Computed values

1. Ag$_{5}$Se$_{2}$Cl (C2/m, #12), (001)-plane biaxial strain: +1.6%: mBJ calculated band-gap energy 1.4 eV
2. Y3Ru2In (P4/mmm): DFT-LDA average DOS within approximately ±0.2 eV of the Fermi level 0.528 states/eV per atom
3. Cu$_{6}$AuSn (P$\bar{6}$m2, #187): SevenNet-l3i5 (machine-learned potential) lowest optical phonon frequency at Γ (imaginary shown as negative) 62.79 cm⁻¹
4. AuCuGaAl (F$\bar{4}$3m, #216): HSEsol+SOC calculated band-gap energy 0.0 eV
5. MgMo$_{5}$S$_{8}$ (F$\bar{4}$3m, #216): r2SCAN+SOC enthalpy of formation -0.8 eV per atom
6. Ta4Co3Ni (Amm2): HSE12s average DOS within approximately ±0.2 eV of the Fermi level 0.597 states/eV per atom
7. LaTiNO2 (Pmma): HSE06 hybrid DFT calculated minimum vertical band gap 1.775 eV
8. Mn2B (I4/mcm): TASK average DOS within approximately ±0.2 eV of the Fermi level 0.755 states/eV per atom
9. NpAu$_{2}$Ge$_{2}$ (I4/mmm, #139): DFT (PBEsol) (remark: not the ground state) spin polarisation near the Fermi level 87.53 %, max. atomic spin moment m$_{s}$ 3.877 μB
10. MnSi (manganese monosilicide) (Pm$\bar{3}$m, #221): DFT-LDA atomic volume 10 Å³/atom [lab value: MnSi (P213): volume = 11.82 Å³/atom (diffraction)]
11. Al3NP2 (P3m1): r2SCAN meta-GGA atomic volume 17 Å³/atom
12. C$_{2}$H$_{4}$N$_{2}$Te$_{2}$ (P2$_{1}$/c, #14): r2SCAN+D3(BJ) ρ 3.239 g/cc, average distance from each atom to its closest neighbor 1.250 Å, unit-cell edge length a 4.382 Å, b 8.926 Å, unit cell dimension c 8.581 Å, ∠(a, c) of the conventional cell 108.1 degrees